formula  space group  system  method  mean atomic volume [Å³/atom]  measured
LaAgTiO4  #129  at 6 GPa  GGA-PBEsol  12.5  LaAgTiO4 (P4/nmm) at ambient pressure: volume 13.31 Å³/atom (diffraction)
Au5Ni2  #139  at 2 GPa  PET-OMat-S (machine-learned potential)  15.6  -
AsS2  P-3m1  -  SCAN+rVV10  20.2  -
SrCa2Te3  #12  Immm order  optPBE-vdW  34.6  -